DFT results

Crystal  Space group  System  Method  Remark  Result  lab value
ReMo3S5Se3  P3m1, no. 156  (0001)-plane biaxial strain: +1.6%  PBE+D3(BJ)  -  lattice strain Δd/d_0 of the (0001) planes -0.558 %  -
CuAl2-type dimolybdenum boride  -  (001)-plane biaxial strain: -1%  MACE-MPA-0 (machine-learned potential)  -  total energy per atom referenced to zero strain 3.907 meV atom⁻¹; half-trace of the in-plane stress tensor (compression negative) -5.267 GPa  -
rock-salt LaS  Fm-3m  -  LDA  -  computed band gap 0.00 eV  band gap 0 eV (a metal, no gap)
Sn2Mn3Zr3  P-6m2, no. 187  -  revTPSS  -  net magnetic moment μ 1.25 μB/atom  -
tantalum nitride  P6_3/mmc, no. 194  -  LDA  -  near-Fermi-level density of states (DOS, window half-width ≈ 0.2 eV) 0.167 states/eV per atom  -
cubic perovskite calcium titanate  -  (001)-plane biaxial strain: +1%  GGA-PBE  -  average volume per atom 11.8 Å³/atom  unstrained CaTiO3 (Pnma): volume 11.18 Å³/atom (diffraction)
ordered Mg0.5Zn0.5O  C2/m, no. 12  (001)-plane biaxial strain: +3%  rigid-ion Morse (force field)  -  average volume per atom 9.7 Å³/atom  -
CdLiPO4  I-4, no. 82  (110)-plane biaxial strain: -0.8%  GGA-PBE  -  static ε_r 6.4  -
HfGeTi2O8  P2, no. 3  +2.4% biaxial (001) strain at constant perpendicular cell length  GGA-PBE  -  computed band gap 2.53 eV  -
MnCo  P-6m2  on the lattice of TiCo  GGA-PBEsol  -  avg. NN distance r_NN 2.496 angstrom; average Mn-site bond length (6 nearest neighbors) 2.496 angstrom  -
antimony  I4_1/amd, no. 141  -  PET-OMat-S (machine-learned potential)  without LO-TO splitting  maximum zone-center phonon frequency (no LO-TO splitting) 77 1/cm  Sb (rhombohedral beta-phase (grey arsenic type), R-3m): highest zone-centre phonon 149.2 cm⁻¹ (Raman spectroscopy)
Fe2Pt2PdNi3  Pmm2  -4.5% uniaxial strain along [001], other dimensions held  vdW-DF-cx  -  net magnetic moment μ 1.12 μB/atom  -